Calculated properties

* CaBe(CO3)2 (C2221), gap: HSE06, wavelength: 589, thickness: 500: r2SCAN with independent particles and HSE06's gap spread of the onset of absorption between polarisations 0.30 eV, absorption coefficient at 589 nm 0.00 per μm, limiting solar efficiency of a film 500 nm thick 0.0 %, electronic permittivity by independent particles 2.32, Abbe number 64.7
* LiInSnP2S (Pca21), gap: HSE06, wavelength: 589, thickness: 500: r2SCAN with independent particles and HSE06's gap spread of the onset of absorption between polarisations 0.10 eV, absorption coefficient at 589 nm 0.00 per μm, limiting solar efficiency of a film 500 nm thick 16.4 %, electronic permittivity by independent particles 7.39
* monoclinic Y2O3 (C2/m), gap: HSE06, wavelength: 420, thickness: 500: r2SCAN with independent particles and HSE06's gap spread of the onset of absorption between polarisations 0.17 eV, absorption coefficient at 420 nm 0.00 per μm, limiting solar efficiency of a film 500 nm thick 0.0 %, electronic permittivity by independent particles 3.79, Abbe number 46.4; vs lab value: Y2O3 (Ia-3): electronic permittivity = 3.7 (square of refractive index)
* Ba3P2F4 (C222), gap: HSE06, wavelength: 589, thickness: 500: r2SCAN with independent particles and HSE06's gap spread of the onset of absorption between polarisations 1.46 eV, absorption coefficient at 589 nm 3.77 per μm, limiting solar efficiency of a film 500 nm thick 30.7 %, electronic permittivity by independent particles 4.50
* Li2MgCdHfO5 (C2), gap: HSE06, wavelength: 589, thickness: 500: r2SCAN with independent particles and HSE06's gap spread of the onset of absorption between polarisations 0.48 eV, absorption coefficient at 589 nm 0.00 per μm, limiting solar efficiency of a film 500 nm thick 0.0 %, electronic permittivity by independent particles 3.62, Abbe number 42.2
* gamma-InSe (R3m), gap: G0W0, wavelength: 589, thickness: 500: r2SCAN+rVV10 with independent particles and G0W0's gap spread of the onset of absorption between polarisations 1.20 eV, absorption coefficient at 589 nm 2.52 per μm, limiting solar efficiency of a film 500 nm thick 28.1 %, electronic permittivity by independent particles 7.21; vs lab value: electronic permittivity = 7.4 (in the basal plane)
* t-HfO2, gap: HSE06, wavelength: 589, thickness: 500: r2SCAN with independent particles and HSE06's gap spread of the onset of absorption between polarisations 0.40 eV, absorption coefficient at 589 nm 0.00 per μm, limiting solar efficiency of a film 500 nm thick 0.0 %, electronic permittivity by independent particles 4.42, Abbe number 50.2; vs lab value: HfO2 (phase not stated): electronic permittivity = 4 (refractive index squared)
* Nb9VO25 (I-4), gap: HSE06, wavelength: 589, thickness: 500: r2SCAN with independent particles and HSE06's gap spread of the onset of absorption between polarisations 0.14 eV, absorption coefficient at 589 nm 0.00 per μm, limiting solar efficiency of a film 500 nm thick 0.1 %, electronic permittivity by independent particles 4.94, Abbe number 19.1
* Ga3AlN4 (Pmn21), gap: G0W0, wavelength: 589, thickness: 500: r2SCAN with independent particles and G0W0's gap spread of the onset of absorption between polarisations 0.02 eV, absorption coefficient at 589 nm 0.00 per μm, limiting solar efficiency of a film 500 nm thick 0.0 %, electronic permittivity by independent particles 4.53, Abbe number 34.5
* Cs3Sb2Br9 (P-3m1), gap: G0W0, wavelength: 589, thickness: 500: r2SCAN+rVV10 with independent particles and G0W0's gap spread of the onset of absorption between polarisations 0.27 eV, absorption coefficient at 589 nm 0.00 per μm, limiting solar efficiency of a film 500 nm thick 2.6 %, electronic permittivity by independent particles 4.29, Abbe number 10.6
* Cs4Sb2IBrCl10 (Cmmm), gap: HSE06, wavelength: 1550, thickness: 500: r2SCAN with independent particles and HSE06's gap spread of the onset of absorption between polarisations 0.00 eV, absorption coefficient at 1550 nm 15.14 per μm, limiting solar efficiency of a film 500 nm thick 7.2 %, electronic permittivity by independent particles 4.96